{"compound": "CoGeNiSi", "space_group": "Pmc2_1", "system": "under +5.4% shear between [001] and [100]", "method": "PBEsol", "average DOS within approximately ±0.2 eV of the Fermi level [states/eV per atom]": 0.350}
{"compound": "C2CdO6Zn", "space_group": "R-3", "method": "LDA", "V/N [Å3/atom]": 10}
{"compound": "Mo6NiRu", "space_group": "Pm-3", "system": "-4.5% [001] uniaxial strain", "method": "PBEsol", "density [g cm⁻³]": 10.69, "mean NN distance [Å]": 2.474, "shortest Mo–neighbor distance in the first coordination shell [Å]": 2.326, "maximum distance from Mo to its first-shell neighbors [Å]": 3.006, "mean lateral strain ε_lat [%]": 1.224}
{"compound": "Co2Ge8NiPt", "space_group": "C2/m", "system": "(001) plane strained biaxially by -0.8%", "method": "PET-OMat-S (machine-learned potential)", "strain energy [meV/atom]": 0.751, "direction-averaged in-plane stress σ_ip (positive for tension) [GPa]": -0.941}
{"compound": "InBa2NbO6", "space_group": "P4/mmm", "system": "at 1.5 GPa", "method": "r2SCAN", "volumetric strain [%]": -0.974}
{"compound": "O6Pb2RuZr", "space_group": "R3m", "method": "MACE-MPA-0 (machine-learned potential)", "V/N [Å3/atom]": 14}
{"compound": "GeN2Zn", "space_group": "P-6m2", "system": "keeping the ZnSiN2 lattice", "method": "LDA", "average v_F [10⁵ m/s]": 4.468}
{"compound": "Ga3In5S3Se5", "space_group": "Pm", "system": "(001) plane strained biaxially by +3%", "method": "LDA", "remark": "doubtful: the gap is so narrow that the bands may be crossed or inverted", "calculated lowest direct bandgap [eV]": 0.064}
{"compound": "KO6YZr2", "space_group": "P4/mmm", "method": "PBE", "calculated lowest direct bandgap [eV]": 2.978}
{"compound": "C2CdSnTi4", "space_group": "P-6m2", "method": "rSCAN", "average DOS within approximately ±0.2 eV of the Fermi level [states/eV per atom]": 0.335}
{"compound": "Cd2F6KRb", "space_group": "Fm-3m", "method": "PBE", "E_form [eV/atom]": -2.4}
{"compound": "HfZr4N5", "space_group": "C2/m", "system": "on the lattice of HfTi4N5", "method": "LDA", "average DOS within approximately ±0.2 eV of the Fermi level [states/eV per atom]": 0.263}
{"compound": "ordered Ge1.5Si1.5N4", "space_group": "P-6", "system": "(0001) plane strained biaxially by -1.5%", "method": "PBE", "harmonic mean of the directional hole effective masses [m₀]": 1.315}
{"compound": "As2CoMnNa2", "space_group": "P-4m2", "system": "(110) plane strained biaxially by -0.8%", "method": "PBEsol", "remark": "doubtful", "V/N [Å3/atom]": 17}
{"compound": "Sn2SSe3", "space_group": "C2", "method": "PET-OMat-S (machine-learned potential)", "remark": "doubtful: it relaxed to a cell whose proportions differ from the given one's by over 8%", "E_form [eV/atom]": -0.3}
{"compound": "lonsdaleite (C)", "space_group": "P6_3/mmc", "method": "PBEsol", "incompressibility [GPa]": 454, "experiment": "C (diamond, Fd-3m): bulk modulus = 442 GPa (ultrasonic measurement)"}